Simulation summary

compound  symmetry  system  method  remark  result  measured
SrEuAl₈  Cmmm  -  r²SCAN+D3(BJ)  -  net magnetic moment μ 0.69 μB per atom  -
barium hydride (BaH₂)  Pnma  -  PBEsol+D3(BJ)  -  harmonic mean of the directional hole effective masses 1.066 m_0  -
InGa3Se2S2  P3m1  +3.6% biaxial strain in the (10-10) plane  HSE06@PBE  -  calculated smallest valence-to-conduction band gap at the same k-point 1.427 eV  -
HfTi₂VS₈  Pmmm  (100)-plane biaxial strain: +2%, cell clamped out of plane  PBE  -  net magnetic moment μ 0.08 μB per atom  -
PbSi₃CGe₃  Pmm2  biaxial ε_∥ = +1%, (100) plane  revTPSS  -  calculated VBM–CBM gap 0.00 eV  -
PbCdSe₂  P6̄m2  -  SCAN  -  calculated VBM–CBM gap 0.00 eV  -
Li3AsO4  Pmn21  +2.4% uniaxial strain along [001], other dimensions held  SCAN  -  conduction-band effective mass 0.60 m_0  -
D022 VNi3  I4/mmm  +1% uniaxial strain along [001], other dimensions held  PET-OMat-S (machine-learned potential)  -  strain energy per atom 1.013 meV atom⁻¹; tension-positive uniaxial stress 2.830 GPa  -
TlCrMo₂O₈  P3̄m1  -  PBE+U  -  cell volume per atom 18.1 Å³ per atom  -
IrMn  P4/mmm  -  PW91  doubtful: the run may have ended in a false, metastable or unconverged electronic or spin state  cell volume per atom 13.2 Å³ per atom  volume 13.53 Å³/atom (diffraction)
t-hafnium oxide  -  biaxial ε_∥ = -0.5%, (001) plane  HSE06@PBE  -  calculated VBM–CBM gap 6.46 eV  unstrained HfO2 (phase not stated): band gap 5.8 eV (approximate)
Ge₂SiN₄  Pm  -  PBE  -  cell volume per atom 12.2 Å³ per atom  -